AlOCl (Pmmn)
functional: r2SCAN+D4
formation energy: -2.68 eV/atom
experimental value: formation enthalpy -794.8 kJ/mol (powder, 298 K, solution calorimetry)

HfGeO4 (I41/a)
functional: DFT-LDA
volume: 10.0 Å³/atom
experimental value: volume 10.34 Å³/atom (diffraction)

zinc-blende CdS
functional: revPBE+D3
lattice constant a: 5.835 Å
experimental value: a = 5.835 Å (zincblende)

Br₂CuO₂Sr₂ (I4/mmm)
functional: BLYP
remark: it relaxed far from the starting structure
volume: 32.7 Å³/atom
experimental value: volume 19.50 Å³/atom (diffraction)

C₃Fe₇ (Pnma)
functional: DFT (r2SCAN)
volume: 9.1 Å³/atom
experimental value: volume 9.31 Å³/atom (diffraction)

fcc Ir
functional: revTPSS
longitudinal speed of sound: 5.65 km/s
transverse speed of sound: 3.31 km/s
Debye temperature: 452 K
experimental value: longitudinal speed of sound 5.416 km/s (cubic, 0 K), transverse speed of sound 3050 m/s (fcc), Debye temperature 420 K (cubic)

rock-salt SeSr
functional: HSEsol
formation energy: -2.30 eV/atom
experimental value: formation enthalpy -385.8 kJ/mol (298 K)

CrB-type NbB (Cmcm)
functional: vdW-DF3-opt2
lattice constant a: 3.294 Å
lattice constant b: 8.724 Å
lattice constant c: 3.161 Å
experimental value: a = 3.296, b = 8.722, c = 3.165 Å (polycrystal, 295 K, powder X-ray diffraction, on the paper's own axes)

Br₂LaS₂Sb (P2₁/c), structure relaxed with r2SCAN+rVV10
functional: HISS
calculated band gap: 3.35 eV

trigonal Cl₉Cs₃Sb₂ (P321)
functional: PBE0
volume: 35.5 Å³/atom
experimental value: volume 33.68 Å³/atom (diffraction)

filled skutterudite Fe₄LaSb₁₂
functional: DFT-LDA
isotropic shear modulus: 64.1 GPa
isotropic Young's modulus: 160 GPa
isotropic Poisson's ratio: 0.250
elastic constant C11: 230 GPa
elastic constant C12: 45.2 GPa
elastic constant C13: 45.2 GPa
experimental value: shear modulus 57 GPa (skutterudite, 298 K, 99% dense), Young's modulus 141 GPa (skutterudite, 298 K, 99% dense), Poisson's ratio 0.23 (skutterudite, 298 K, 99% dense)

enargite-type Cu₃PS₄
functional: r2SCAN+D3
lattice constant a: 7.168 Å
lattice constant b: 6.251 Å
lattice constant c: 6.006 Å
experimental value: a = 7.282, b = 6.339, c = 6.075 Å (diffraction, on the paper's own axes)

2H-Se₂W
functional: AM05
remark: it relaxed far from the starting structure
formation energy: -0.59 eV/atom
experimental value: formation enthalpy -190 kJ/mol (at 298 K)

seligmannite AsCuPbS₃
functional: hybrid DFT (HSE06)
formation energy: -0.38 eV/atom

C15 Co₂Nb (Fd-3m)
functional: LAK
formation energy: -0.07 eV/atom
experimental value: formation enthalpy -13.7 kcal/mol (298 K)

ThS (Fm-3m)
functional: PBE0
lattice constant a: 5.688 Å
experimental value: a = 5.68 Å (rock-salt)

triclinic CuO₄W (P-1)
functional: LAK, Reuss's bound, as under hydrostatic pressure
bulk modulus: 85 GPa
experimental value: bulk modulus 139 GPa (triclinic cuproscheelite, high-pressure powder x-ray diffraction)

Cs2CuNbSe4 (Fddd)
functional: DFT (r2SCAN)
lattice constant a: 5.801 Å
lattice constant b: 14.768 Å
lattice constant c: 25.819 Å
experimental value: a = 5.804, b = 14.486, c = 25.418 Å (293 K, diffraction, on the paper's own axes)

Ga₄Mn (Im-3m)
functional: revPBE+D3
formation energy: -0.18 eV/atom

bunsenite (NiO)
functional: RPBE
volume: 9.5 Å³/atom
experimental value: volume 9.08 Å³/atom (diffraction)

skutterudite As₃Co
functional: PBE0
elastic constant C33: 281 GPa
elastic constant C44: 94.4 GPa
elastic constant C66: 94.4 GPa

NbN (Fm-3m)
functional: B3LYP
formation energy: -0.93 eV/atom
experimental value: NbN (phase not stated): formation enthalpy -59 kcal/mol (298 K)

Ga₂GeS₆Sn (Fdd2), structure relaxed with r2SCAN+rVV10
functional: hybrid DFT (HSE06)
calculated least direct gap: 2.19 eV

S₄Sc₂Zn (Fd-3m)
functional: optB86b-vdW
calculated least direct gap: 0.51 eV
experimental value: band gap 2.1 eV (spinel)

zircon-type AsO₄Y, at the r2SCAN geometry
functional: HISS
calculated band gap: 7.22 eV

rock-salt SrTe (Fm-3m)
functional: r2SCAN+rVV10
formation energy: -2.04 eV/atom

tetragonal spinel LiNbO₄Zn, r2SCAN-D4 optimized structure
functional: DFT (r2SCAN)
electronic permittivity: 4.22

t-Se
functional: HSEsol
electronic permittivity: 8.71
experimental value: electronic permittivity 13.3 (along c, 298 K, crystalline)

NdScO3 (Pnma)
functional: DFT (PBE)
isotropic shear modulus: 80.7 GPa
isotropic Young's modulus: 207 GPa
isotropic Poisson's ratio: 0.282
elastic constant C11: 269 GPa
elastic constant C12: 107 GPa
elastic constant C13: 117 GPa

Cs2MgGe3Se8 (P212121)
functional: optB86b-vdW
formation energy: -0.73 eV/atom

LiCa3OsO6 (R-3c)
functional: vdW-DF3-opt2
formation energy: -2.50 eV/atom

A15 SiV₃
functional: BLYP
volume: 13.4 Å³/atom
experimental value: volume 13.24 Å³/atom (diffraction)